Simulation summary

## ordered HfIrCoIn0.5Ga0.5 (space group P-4m2, tetragonal), P-4m2 ordered phase, 33% dissimilar pairs
PBEsol results
lattice constant a: 4.556 Å
lattice constant c: 5.879 Å
density: 14.21 g/cm³
mean distance to the nearest neighbour: 2.686 Å

## Al4In2P3Sb3 (space group P3m1, trigonal), -2% (0001) biaxial strain
r²SCAN results
lattice constant a: 4.125 Å
lattice constant c: 20.95 Å
density: 4.280 g/cm³
mean distance to the nearest neighbour: 2.484 Å
shortest distance from Al to its first shell of neighbours: 2.353 Å
longest distance from Al to its first shell of neighbours: 2.659 Å

## C2Cl4N3P (space group Cmcm, orthorhombic), at a pressure of 6 GPa
r2SCAN+D3(BJ) results
lattice constant a: 6.334 Å
lattice constant b: 12.27 Å
lattice constant c: 8.028 Å
density: 2.543 g/cm³
mean distance to the nearest neighbour: 1.548 Å
shortest distance from Cl to its first shell of neighbours: 1.726 Å

## Hf2IrSi2 (hafnium iridium silicide) (space group C2/m, monoclinic)
r²SCAN results
lattice constant a: 10.02 Å
lattice constant b: 3.964 Å
lattice constant c: 9.390 Å
density: 12.27 g/cm³
mean distance to the nearest neighbour: 2.516 Å
β of the conventional cell: 118.6 °

## Pb6SSe4Te (space group Cm, monoclinic), at a pressure of 4.5 GPa
r²SCAN results
lattice constant a: 22.24 Å
lattice constant b: 4.282 Å
lattice constant c: 7.395 Å
density: 8.599 g/cm³
mean distance to the nearest neighbour: 2.997 Å
mean distance from the Pb site to its 6 nearest neighbours: 3.027 Å

## Zr6CrSb2 (zirconium chromium antimonide) (space group P-62m, hexagonal)
r²SCAN results
lattice constant a: 7.787 Å
lattice constant c: 3.691 Å
density: 7.220 g/cm³
mean distance to the nearest neighbour: 2.838 Å
shortest distance from Cr to its first shell of neighbours: 2.624 Å
longest distance from Cr to its first shell of neighbours: 2.624 Å

## Ag6BiSbS4Se4 (space group P1)
r²SCAN results
lattice constant a: 7.218 Å
lattice constant b: 7.254 Å
lattice constant c: 8.424 Å
density: 5.662 g/cm³
mean distance to the nearest neighbour: 2.499 Å

## C8H16N2O8S2 (space group P-1), at 4.5 GPa
HSE06+D3 results
lattice constant a: 5.088 Å
lattice constant b: 6.100 Å
lattice constant c: 9.789 Å
density: 1.949 g/cm³
mean distance to the nearest neighbour: 1.139 Å
shortest distance from H to its first shell of neighbours: 1.023 Å
observed: C8H16N2O8S2 (P-1): a = 5.275, b = 6.651, c = 10.44 Å (single crystal, 295 K, single-crystal X-ray diffraction, on the paper's own axes)

## In7AlSb8 (space group Amm2)
HSE06 results
lattice constant a: 9.192 Å
lattice constant b: 9.194 Å
lattice constant c: 12.97 Å
density: 5.467 g/cm³
mean distance to the nearest neighbour: 2.781 Å
shortest distance from In to its first shell of neighbours: 2.815 Å

## C2ClNO (space group P-1, triclinic), at a pressure of 0.5 GPa
HSE06+D3 results
lattice constant a: 4.017 Å
lattice constant b: 6.731 Å
lattice constant c: 6.752 Å
density: 1.697 g/cm³
mean distance to the nearest neighbour: 1.280 Å
shortest distance from C to its first shell of neighbours: 1.152 Å

## C3HBrTe3 (space group P21/c, monoclinic), at a pressure of 4 GPa
r2SCAN+D3(BJ) results
lattice constant a: 3.947 Å
lattice constant b: 11.15 Å
lattice constant c: 14.43 Å
density: 5.233 g/cm³
mean distance to the nearest neighbour: 1.696 Å
mean distance from the Br site to its first shell of neighbours: 1.918 Å

## Ta5S8 (space group C2/m), +2.4% biaxial strain in the (100) plane
r2SCAN+D3(BJ) results
lattice constant a: 25.12 Å
lattice constant b: 3.330 Å
lattice constant c: 5.882 Å
density: 8.031 g/cm³
mean distance to the nearest neighbour: 2.464 Å
shortest distance from S to its first shell of neighbours: 2.436 Å

## Co-Au-Sn compound Co2AuSn4 (space group R-3m, rhombohedral)
r²SCAN results
lattice constant a: 4.159 Å
lattice constant c: 27.12 Å
density: 9.684 g/cm³
mean distance to the nearest neighbour: 2.618 Å
shortest distance from Sn to its first shell of neighbours: 2.588 Å
longest distance from Sn to its first shell of neighbours: 3.176 Å

## Ba3MnSb2O6 (space group P-3m1)
r²SCAN results
lattice constant a: 5.866 Å
lattice constant c: 7.005 Å
density: 6.415 g/cm³
mean distance to the nearest neighbour: 2.236 Å
shortest distance from O to its first shell of neighbours: 2.031 Å

## Cu2MgCl4 (space group Aem2), at 1.5 GPa
PBEsol results
lattice constant a: 7.261 Å
lattice constant b: 7.580 Å
lattice constant c: 10.37 Å
density: 3.413 g/cm³
mean distance to the nearest neighbour: 2.268 Å
shortest distance from Mg to its first shell of neighbours: 2.320 Å

## ordered In0.6Al0.2Ga0.2P0.2As0.8 (space group C2, monoclinic)
HSE06 results
lattice constant a: 5.867 Å
lattice constant b: 29.54 Å
lattice constant c: 5.867 Å
density: 5.042 g/cm³
mean distance to the nearest neighbour: 2.514 Å
β of the conventional cell: 90.14 °

## Ta-Co-Ni compound TaCoNi2 (space group Amm2, orthorhombic)
r²SCAN results
lattice constant a: 4.149 Å
lattice constant b: 5.185 Å
lattice constant c: 8.816 Å
density: 12.51 g/cm³
mean distance to the nearest neighbour: 2.481 Å
shortest distance from Ni to another atom: 2.460 Å

## wurtzite-derived Mg2PN3
r²SCAN results
lattice constant a: 9.712 Å
lattice constant b: 5.645 Å
lattice constant c: 4.692 Å
density: 3.140 g/cm³
mean distance to the nearest neighbour: 1.777 Å
observed: a = 9.759, b = 5.635, c = 4.743 Å (diffraction, on the paper's own axes)

## W3NbSe5Te3 (space group P3m1, trigonal)
r2SCAN+rVV10 results
lattice constant a: 3.424 Å
lattice constant c: 26.96 Å
density: 8.626 g/cm³
mean distance to the nearest neighbour: 2.600 Å
shortest distance from Se to its first shell of neighbours: 2.546 Å
longest distance from Se to its first shell of neighbours: 2.569 Å

## ordered Cd0.5Hg0.5Se (space group P4/mmm, tetragonal), at a pressure of 0.5 GPa
r²SCAN results
lattice constant a: 4.005 Å
lattice constant c: 17.43 Å
density: 8.387 g/cm³
mean distance to the nearest neighbour: 2.830 Å
shortest distance from Cd to its first shell of neighbours: 2.823 Å
longest distance from Cd to its first shell of neighbours: 2.851 Å

## wurtzite gallium(III) phosphide (space group P63mc, hexagonal), at a pressure of 4 GPa
HSE06 results
lattice constant a: 3.794 Å
lattice constant c: 6.257 Å
density: 4.287 g/cm³
mean distance to the nearest neighbour: 2.329 Å
shortest distance from P to its first shell of neighbours: 2.329 Å
longest distance from P to its first shell of neighbours: 2.339 Å
observed: GaP (P63mc): a = 3.839, c = 6.34 Å (nanostructure, powder X-ray diffraction); GaP (cubic, F-43m) at ambient pressure: density 4.138 g/cm³ (300 K)

## Ba3Y4O9 (barium yttrium oxide) (space group R3, rhombohedral), +2.4% (0001) biaxial strain
PBEsol results
lattice constant a: 6.192 Å
lattice constant c: 24.95 Å
density: 5.481 g/cm³
mean distance to the nearest neighbour: 2.321 Å
shortest distance from Y to its first shell of neighbours: 2.215 Å
longest distance from Y to its first shell of neighbours: 2.441 Å
observed: unstrained Ba3Y4O9 (R3): a = 6.11, c = 25.187 Å (293 K, X-ray and neutron powder diffraction)

## AgAu5In4Sb4 (silver gold indium antimonide) (space group P-1, triclinic), +1.5% (100) biaxial strain
r²SCAN results
lattice constant a: 6.802 Å
lattice constant b: 6.974 Å
lattice constant c: 8.359 Å
density: 9.885 g/cm³
mean distance to the nearest neighbour: 2.760 Å
shortest distance from In to its first shell of neighbours: 2.789 Å

## ordered HgSe0.75Te0.25 (space group R3m, rhombohedral), +2% (0001) biaxial strain
r²SCAN results
lattice constant a: 4.538 Å
lattice constant c: 42.84 Å
density: 7.608 g/cm³
mean distance to the nearest neighbour: 2.710 Å
shortest distance from Hg to its first shell of neighbours: 2.676 Å
longest distance from Hg to its first shell of neighbours: 2.849 Å